Simulation summary

Within DFT (LDA), ordered GaSb<sub>0.75</sub>P<sub>0.25</sub> in P-43m, #215 is found to have a mean atomic volume of 26 Å³ per atom.
Within r2SCAN+SOC, ordered CdSe<sub>0.5</sub>Te<sub>0.5</sub> in I-42d, #122 (at 1.5 gigapascals) is found to have a mean atomic volume of 31 Å³ per atom.
ZrWN2 in P-6m2 was studied in DFT (PBEsol), where its mean atomic volume equals 13 Å³ per atom.
hexagonal delafossite YCuO<sub>2</sub> (+1.6% (10-10) biaxial strain) was studied in DFT (r2SCAN), where its mean atomic volume equals 16 Å³ per atom.
Within HSE12, ordered Hg<sub>0.25</sub>Cd<sub>0.75</sub>S<sub>0.25</sub>Te<sub>0.75</sub> in P3m1, #156 is found to have a mean atomic volume of 33 Å³ per atom.
PbMgSnS<sub>3</sub> in P3m1, #156 was studied in vdW-DF2, where its mean atomic volume equals 25 Å³ per atom.
Within DFT (PBEsol), MgZnSnO<sub>4</sub> in Imma, #74 is found to have a mean atomic volume of 11 Å³ per atom.
Within DFT (r2SCAN), Ag2B2STe2Se in C2 is found to have a mean atomic volume of 21 Å³ per atom.
Ta<sub>2</sub>WCO<sub>2</sub> in Amm2, #38 was studied in PET-MAD-S 1.6 (machine-learned potential), where its mean atomic volume equals 11 Å³ per atom.
RhCu<sub>2</sub>Al<sub>4</sub> in Cmmm, #65 was studied in PET-OMAD-S (machine-learned potential), where its mean atomic volume equals 14 Å³ per atom.
Within DFT (r2SCAN), RbInPH in P6<sub>3</sub>mc, #186 is found to have a mean atomic volume of 25 Å³ per atom.
Ca<sub>2</sub>AuAl<sub>7</sub> in P4mm, #99 was studied in r2SCAN+SOC, where its mean atomic volume equals 20 Å³ per atom.
SrLaZn3In in P3m1 was studied in DFT (r2SCAN), where its mean atomic volume equals 26 Å³ per atom.
Within DFT (r2SCAN), KHg<sub>2</sub>InSe<sub>4</sub> in I222, #23 is found to have a mean atomic volume of 31 Å³ per atom.
Within hybrid DFT (HSE06), rocksalt HfC (+1% (111) biaxial strain) is found to have a mean atomic volume of 13 Å³ per atom.
Within PET-MAD-S 1.6+D3(BJ) (machine-learned potential), PtCl3I in C2/m (remark: doubtful) is found to have a mean atomic volume of 25 Å³ per atom.
Within DFT (PBEsol), RuCoAl in Cmcm, #63 (-1.6% (001) biaxial strain) is found to have a mean atomic volume of 12 Å³ per atom.
PbZn2HgSe2Te2 in Cm was studied in DFT (LDA), where its mean atomic volume equals 28 Å³ per atom.
Within MACE-MPA-0 (machine-learned potential), CuAu-type In<sub>0.5</sub>Ga<sub>0.5</sub>P (uniaxial [001] strain of +0.5%) is found to have a mean atomic volume of 24 Å³ per atom.
B<sub>6</sub>PAs<sub>3</sub>Sb<sub>2</sub> in P3m1, #156 was studied in DFT (r2SCAN), where its mean atomic volume equals 15 Å³ per atom.
BaZnO<sub>2</sub> in P3<sub>1</sub>21, #152 (uniaxial [1-100] strain of -2%) was studied in rigid-ion Morse (force field), where its mean atomic volume equals 17 Å³ per atom. In experiments on unstrained BaZnO2 (P3121), the volume is 17.00 Å³/atom (diffraction).
TaZrMoS<sub>6</sub> in P3m1, #156 was studied in r2SCAN+D3(BJ), where its mean atomic volume equals 20 Å³ per atom.
In<sub>4</sub>NPAs<sub>2</sub> in Amm2, #38 was studied in GFN1-xTB (tight binding), where its mean atomic volume equals 24 Å³ per atom.
LaCu<sub>2</sub>Ni<sub>3</sub> in P6/mmm, #191 was studied in optB86b-vdW, where its mean atomic volume equals 15 Å³ per atom.